Sr<sub>2</sub>PdO<sub>3</sub> in Immm
functional: HSE06
computed band gap: 1.9 eV

WS2 in P63/mmc, sheet, 1 layer
functional: LDA
EA: 3.9 eV
measured: WS2 (R3m): electron affinity 3.62 eV (film, 1 layer, inverse photoemission with UPS)

Ta<sub>2</sub>WMoN<sub>4</sub> in P-6m2
functional: PBEsol
N(E) within ~0.4 eV of E<sub>F</sub>: 0.317 states/eV per atom

gray tin (tin), (110) slab, 7.1 Å film, hydrogen-capped
functional: LDA
E<sub>vac</sub> − E<sub>VBM</sub>: 4.7 eV

SrVN2 in P21/c
functional: HSE06
computed lowest direct band-gap energy E<sub>dir</sub>: 1.393 eV

GeSiO<sub>4</sub> in Cmmm, (100) slab, 9.2 Å film
functional: PBEsol+D3(BJ)
remark: doubtful: it includes the strain energy of another functional's geometry
surface formation energy: 1.9 J/m2

nickel(II) oxide in Fm-3m, (001) slab, 6.3 Å film
functional: MACE-MPA-0 (machine-learned potential)
remark: not the ground state
surface formation energy: 1.5 J/m2

Ga<sub>3</sub>P<sub>2</sub>As in I-4m2, neutral Ga monovacancy (next to 4 P), 30-atom cell, from the pure elements
functional: PBE
remark: doubtful: it includes the strain energy of another functional's geometry
defect formation energy: 3.8 eV

silicon, (001) slab, 4.1 Å film, hydrogen-capped
functional: PET-OMat-S (machine-learned potential)
γ (relative to bulk and molecular H<sub>2</sub>): 0.373 J/m2

HfSnS4 in P-3m1, neutral Hf vacancy, 24-atom cell, from the pure elements
functional: PBE
remark: doubtful: it includes the strain energy of another functional's geometry
defect formation energy: 8.0 eV

Zr3Ga2 in P4/mbm, (100) surface, 7.3 Å film
functional: PBEsol
vacuum work function: 3.8 eV

In3GaSe3S in P3m1, Si substituting for In (site 2 of 3), 1 in 12
functional: LDA
remark: doubtful: it includes the strain energy of another functional's geometry
substitution energy E<sub>sub</sub>: 1.4 eV

Ga4Se3S in Cm, sheet, 2 layers
functional: rVV10
cleavage energy: 0.3 J/m2

In<sub>2</sub>AlPAs<sub>2</sub> in Cm, neutral P monovacancy, 36-atom cell, from the pure elements
functional: MACE-MPA-0 (machine-learned potential)
defect formation energy: 2.3 eV

GaAl<sub>3</sub>S<sub>6</sub> in Cm
functional: HSE06@PBE
computed band gap: 2.7 eV

Sb<sub>4</sub>Te<sub>3</sub>Se<sub>3</sub> in Cm, (010) slab, 4.1 Å film
functional: LDA
mean distance to the closest neighbouring atom: 2.631 angstrom
film thickness (nucleus to nucleus): 3.779 angstrom
shortest interatomic contact: 2.525 angstrom

Ge3Si3P4As2, Sn substituting for As (next to 2 Ge and 1 Si) in a sheet, 1 in 6
functional: r2SCAN
remark: doubtful
vacuum work function: 5.4 eV

Al<sub>6</sub>AgAu in P4/mmm
functional: PBEsol
remark: doubtful: it includes the strain energy of another functional's geometry
ΔH<sub>mix</sub> relative to Al<sub>3</sub>Ag (Pm-3m) and Al<sub>3</sub>Au (Pm-3m): 1.312 meV atom⁻¹

2H-tungsten telluride in P6<sub>3</sub>/mmc
functional: r2SCAN
remark: doubtful: it includes the strain energy of another functional's geometry
formation enthalpy: -0.1 eV atom⁻¹
measured: WTe2 (Pmn21): formation enthalpy -38 kJ/mol (single crystal, 298.15 K, fluorine combustion calorimetry)

IrPd<sub>2</sub>NiGe<sub>2</sub> in P4/nmm, (100) slab, 5.6 Å film
functional: PBE
N(E) within ~0.2 eV of E<sub>F</sub>: 0.561 states/eV per atom

Sn<sub>3</sub>PbO<sub>4</sub>, neutral Sn monovacancy (site 2 of 2) in a sheet, 32-atom cell
functional: PBE+D3(BJ)
remark: doubtful
E<sub>vac</sub> − E<sub>VBM</sub>: 5.2 eV

TiSn<sub>3</sub>S<sub>7</sub>Se in Cm, 2D sheet, 2 layers
functional: PBEsol
remark: doubtful
EA: 6.1 eV

GaAl<sub>2</sub>InO<sub>6</sub> in R3
functional: SCAN
remark: doubtful: it includes the strain energy of another functional's geometry
ΔH<sub>mix</sub> relative to GaAl<sub>3</sub>O<sub>6</sub> (R3) and GaIn<sub>3</sub>O<sub>6</sub> (R3): 44.84 meV atom⁻¹

AgCu<sub>5</sub>I<sub>6</sub> in Pm
functional: WC
remark: doubtful: it includes the strain energy of another functional's geometry
formation enthalpy: -0.2 eV atom⁻¹